{"formula": "InAl₄As₃Sb₂", "sg": "No. 5", "case": "(100) surface, 9.4 Å film", "xc": "HSEsol", "ionization energy [eV]": 5.44}
{"formula": "M-gadolinium tantalate", "case": "(010) surface, 16.5 Å film", "xc": "r²SCAN", "ionization energy [eV]": 7.29}
{"formula": "ordered In₀.₅Ga₀.₅N", "case": "(100) surface slab, about 8 Å thick ({11-20} on the underlying hexagonal axes), with Y for the outermost In", "xc": "GGA-PBEsol", "ionization energy [eV]": 3.96}
{"formula": "AlB3As4", "sg": "R3m", "case": "(11-20) surface, 8.7 Å film", "xc": "r²SCAN", "ionization energy [eV]": 5.17}
{"formula": "SnH2F2", "sg": "P21", "case": "sheet, 1 layer", "xc": "r2SCAN-L", "ionization energy [eV]": 6.19}
{"formula": "ZrSn₂S₄Se₂", "sg": "No. 12", "case": "two-dimensional crystal, 1 layer", "xc": "r2SCAN+D3(BJ)", "ionization energy [eV]": 6.61}
{"formula": "B5SbAs4", "sg": "R3m", "case": "(11-20) surface, 3.4 Å film", "xc": "r²SCAN", "ionization energy [eV]": 5.49}
{"formula": "KMg₂Cd₂As₃", "sg": "No. 166", "case": "(112̄0) surface, 8.8 Å film", "xc": "r²SCAN", "ionization energy [eV]": 4.61}
{"formula": "Sc₅AlN₆", "sg": "No. 65", "case": "(010) surface, 6.6 Å film", "xc": "r²SCAN", "ionization energy [eV]": 3.34}
{"formula": "CdInAsS", "sg": "No. 160", "case": "(112̄0) surface, 8.5 Å film", "xc": "r²SCAN", "ionization energy [eV]": 5.67}
{"formula": "Pb₄SnSeTe₄", "sg": "No. 166", "case": "(112̄0) surface, 9.0 Å film", "xc": "r2SCAN+rVV10", "ionization energy [eV]": 4.76}
{"formula": "cesium hexafluoroaurate", "sg": "No. 148", "case": "(112̄0) surface, 11.9 Å film", "xc": "GGA-PBEsol", "ionization energy [eV]": 8.69}
{"formula": "InGaSe₃", "sg": "No. 12", "case": "two-dimensional crystal, 1 layer", "xc": "HSE03", "ionization energy [eV]": 6.72}
{"formula": "Ba₂ThCu₂S₅", "sg": "No. 12", "case": "(010) surface, 6.1 Å film", "xc": "HSE", "ionization energy [eV]": 4.25}
{"formula": "Ga₄BNP₄", "sg": "No. 8", "case": "(010) surface, 5.4 Å film", "xc": "r²SCAN", "ionization energy [eV]": 5.59}
{"formula": "ThCuPO", "sg": "No. 129", "case": "(100) surface, 7.7 Å film", "xc": "BEEF-vdW", "ionization energy [eV]": 3.52}
{"formula": "ordered GaTe₀.₅S₀.₅", "case": "two-dimensional crystal", "xc": "LDA", "remark": "doubtful", "ionization energy [eV]": 5.05}
{"formula": "Ba₂HfO₄", "sg": "No. 139", "case": "(001) surface, 20.0 Å film", "xc": "PBE0@PBE", "ionization energy [eV]": 5.32}
{"formula": "SrHI", "case": "Se substituting for I in a sheet, 1 in 8", "xc": "r2SCAN+rVV10", "remark": "doubtful", "ionization energy [eV]": 6.56}
{"formula": "orthorhombic GeS", "sg": "Pnma", "case": "sheet, 1 layer", "xc": "r2SCAN+rVV10", "ionization energy [eV]": 5.31, "experimental value": "GeS (orthorhombic layered, Pnma): ionisation energy = 5.74 eV (XPS)"}
{"formula": "Cd₂Hg₂ZnS₅", "sg": "No. 8", "case": "(010) surface, 4.1 Å film", "xc": "HSE12s", "ionization energy [eV]": 6.47}
{"formula": "LaBS₃", "sg": "No. 11", "case": "(100) surface, 10.0 Å film", "xc": "TASK", "ionization energy [eV]": 5.86}
{"formula": "Ag5F4Br", "sg": "I4/m", "case": "(100) surface, 11.7 Å film", "xc": "WC", "ionization energy [eV]": 5.39}
{"formula": "magnesium telluride", "case": "(010) surface slab, about 14 Å thick, with Se for the outermost Te", "xc": "HSE12", "ionization energy [eV]": 6.31}